| Crystal | Symmetry | Case | observed | Functional | Remark | Result |
|---|---|---|---|---|---|---|
| ordered TlMg0.5Cd0.5F3 | P4/mmm | - | - | HSE06 | - | calculated bandgap energy 5.1 eV |
| yttrium orthoscandate | Pnma | - | - | diffusion Monte Carlo on cohesion (with LDA's fixed nodes, against r²SCAN) | - | ΔE_coh (DMC − DFT) -0.07 eV/atom |
| BaCdOSe | P63mc | - | - | HSE06 | - | calculated smallest direct gap 2.66 eV |
| LiLuPb | P63mc | - | - | r2SCAN | - | mean atomic volume 23 A^3/atom |
| Rb2CuAuBr6 | C2/m | - | - | HSE06 | - | mean atomic volume 35 A^3/atom |
| ZrCr2H | C2/m | - | - | PBE | - | density 6.80 g/cm³; E_compound − E_competing phases 146 meV atom⁻¹; energy of cohesion 4.26 eV/atom; density of states at the Fermi energy 0.58 per eV per atom |
| BaRh4O8 | I4/m | - | - | PBE | - | net spin moment 0.0 Bohr magnetons per atom |
| TlHg2AuO4 | I4/m | element: Au | - | PBEsol+U+V (U and V by linear response) | - | DFT+U+V bandgap E_g (PBEsol functional) 1.31 eV |
| Ti3Ni3SiP2 | P-62m | - | - | r2SCAN | - | E_compound − E_competing phases 9 meV atom⁻¹ |
| Ir3Ge4Si3 | Im-3m | - | - | PBE | - | net spin moment 0.0 Bohr magnetons per atom |
| Gd2RuGe2 | C2/m | - | - | r2SCAN | - | net spin moment 3.0 Bohr magnetons per atom |
| O3-NaCoO2 | R-3m | - | - | r²SCAN+rVV10 | - | bulk modulus 164 GPa |
| Fe3CrO6 | R3 | - | - | r2SCAN | - | density 5.30 g/cm³; E_compound − E_competing phases 8 meV atom⁻¹; energy of cohesion 5.32 eV/atom |
| Zr3N2Se2Br2 | C2/m | - | - | HSE06 | - | calculated bandgap energy 1.4 eV |
| Sc3US4 | R-3m | - | - | r²SCAN+rVV10 | the magnetic order is undecided | maximum local magnetic moment 2.24 μB; volume magnetization μ_0M 0.21 T; absolute spin polarisation at the Fermi level 24 %; FM stabilisation energy against the most favourable competing order 3 meV per magnetic atom |
| NaLi4BaSb3 | P4/mmm | - | - | r²SCAN+rVV10 | - | formation enthalpy -0.8 eV/atom |
| sodium metaborate | Fd-3m | - | NaBO2 (R-3c): volume = 11.08 Å³/atom (diffraction) | PBE | - | mean atomic volume 10 A^3/atom |
| Li3BeF5 | P-421m | - | - | r2SCAN | - | density 2.51 g/cm³; E_compound − E_competing phases 26 meV atom⁻¹; energy of cohesion 4.71 eV/atom |
| elemental sulfur | R-3 | - | density = 2.14 g/cm³ (epsilon rhombohedral (S6 rings)); S (Fddd): cohesive energy = 279 kJ/mol (enthalpy of atomization) | r²SCAN+rVV10 | - | density 2.30 g/cm³; E_compound − E_competing phases 40 meV atom⁻¹; energy of cohesion 3.04 eV/atom |
| Cs2ZnCoO4 | Cmc21 | - | - | r2SCAN | - | formation enthalpy -1.5 eV/atom |
| Rh2OsO6 | P42/mnm | - | - | r2SCAN | - | density 8.65 g/cm³; energy of cohesion 5.10 eV/atom; density of states at the Fermi energy 0.18 per eV per atom |
| L11 CoPt | R-3m | - | CoPt (P4/mmm): density = 15.7 g/cm³ (permanent-magnet alloy, 76.7 wt% Pt) | r2SCAN | - | density 15.75 g/cm³; E_compound − E_competing phases 87 meV atom⁻¹; energy of cohesion 5.25 eV/atom; density of states at the Fermi energy 0.87 per eV per atom |
| Ti2Sn | P63/mmc | - | - | r2SCAN | - | net spin moment 0.0 Bohr magnetons per atom |
| rubidium ferrite | I-42d | - | - | HSE06 | - | net spin moment 0.0 Bohr magnetons per atom |
| ordered Cs0.5K0.5CoO2 | P1 | - | - | r2SCAN | - | density 4.43 g/cm³; E_compound − E_competing phases 58 meV atom⁻¹; energy of cohesion 4.20 eV/atom |
| Ca2CrVO6 | P21/c | - | - | r²SCAN+U | - | mean atomic volume 11 A^3/atom |
| LiFeF4 | P21/c | - | - | r²SCAN+U | - | maximum local magnetic moment 4.03 μB; volume magnetization μ_0M 0.00 T; FM stabilisation energy against the most favourable competing order -57 meV per magnetic atom |
| Rb2Cr3F9 | P1 | - | - | r²SCAN+U | - | calculated bandgap energy 0.4 eV |
| Tl2CdSnSe4 | Cmcm | - | Tl2CdSnSe4 (I-42m): band gap = 1.39 eV (optical) | HSE06 | - | calculated bandgap energy 1.1 eV |
| NaBi2VO6 | P21 | - | - | r2SCAN | - | shear modulus of elasticity 23.5 GPa |
| cubic barium difluoride | Fm-3m | - | band gap = 10.6 eV | HSE06 | - | calculated bandgap energy 8.8 eV |
| Cs3Mn4Fe2Sb6 | C2/m | transition: Néel | - | PBE linear response, mean field | - | mean-field Néel temperature T_N from linear-response theory 742 K |